trigonal TiFeOs2Al2 (P-3m1) was studied in r2SCAN, where its density equals 10.94 g/cm³, its energy above competing phases equals 83 meV/atom, its cohesive energy equals 5.97 eV/atom and its states at Fermi level equals 0.37 per eV per atom.
ScSbSi2Se6 (R3) was studied in the study of doping limits (r2SCAN+rVV10, against HSE06's band edges), where its p-type doping limit above the valence-band top equals 0.10 eV, its n-type doping limit below the conduction-band bottom equals 0.88 eV and its lower doping limit equals 0.10 eV.
Within r2SCAN, cubic NbRe (Pm-3m) is found to have a formation energy of -0.36 eV/atom.
rhombohedral Ca2Pd3Ag14 (R-3m) was studied in r2SCAN, where its bulk modulus equals 91 GPa.
trigonal MoAu2B4 (P-3m1) was studied in r2SCAN, where its volume equals 11.1 Å³/atom.
Ti3O5 (Cmcm) was studied in r2SCAN, where its volume equals 11.5 Å³/atom. In the lab, Ti3O5 (Cmcm) shows a volume of 10.77 Å³/atom (diffraction).
Within r2SCAN+rVV10, KBiTiO4 (P21/c) is found to have a density of 6.00 g/cm³, an energy above competing phases of -2 meV/atom and a cohesive energy of 5.21 eV/atom.
Within r2SCAN, triclinic Ca15Hf2Ti13Tc2O48 (P1) is found to have a density of 4.63 g/cm³, an energy above competing phases of 43 meV/atom and a cohesive energy of 6.49 eV/atom.